crystal & space group & system & method & result & experimental value \\
\hline
HfSn2GeO8 & Cmm2 & - & r2SCAN meta-GGA & calculated largest spacing between adjacent energy levels near the Fermi level 2.764 eV; calculated gap between the highest occupied and lowest unoccupied levels 2.764 eV & - \\
HfSnS4 & Imma & Ga substituting for Sn, 1 in 4 & r2SCAN meta-GGA & calculated largest spacing between adjacent energy levels near the Fermi level 0.718 eV; calculated gap between the highest occupied and lowest unoccupied levels 0.000 eV & - \\
ordered In0.5Al0.5P & P3m1 & - & HSE03 & calculated largest spacing between adjacent energy levels near the Fermi level 2.136 eV; calculated gap between the highest occupied and lowest unoccupied levels 2.136 eV & In0.5Al0.5P (zincblende random alloy, F-43m): smallest direct gap = 2.6 eV (film, low-temperature optical absorption) \\
ordered GaTe0.5Se0.5 & - & freestanding sheet, under +0.5% of biaxial strain in its plane & DFT-LDA & calculated largest spacing between adjacent energy levels near the Fermi level 1.079 eV; calculated gap between the highest occupied and lowest unoccupied levels 1.079 eV & - \\
CsBe2BO3F2 & R32 & Cl substituting for O, 1 in 12 & HSE03 & calculated largest spacing between adjacent energy levels near the Fermi level 6.505 eV; calculated gap between the highest occupied and lowest unoccupied levels 0.478 eV; total spin magnetic moment of the cell 1 μB; max. atomic spin moment m_s 0.140 μB & undoped CsBe2BO3F2 (R32): optical gap = 8.23 eV (UV absorption edge) \\
Sb4AsTe4Br & - & freestanding sheet & r2SCAN meta-GGA & calculated largest spacing between adjacent energy levels near the Fermi level 0.835 eV; calculated gap between the highest occupied and lowest unoccupied levels 0.835 eV & - \\
La4S3Te3 & Cm & - & r2SCAN+D3(BJ)-ATM & calculated largest spacing between adjacent energy levels near the Fermi level 1.063 eV; calculated gap between the highest occupied and lowest unoccupied levels 1.063 eV & - \\
NaHTeO4 & P21/c & Hg substituting for Na, 1 in 4 & MS2 & calculated largest spacing between adjacent energy levels near the Fermi level 1.787 eV; calculated gap between the highest occupied and lowest unoccupied levels 0.000 eV & - \\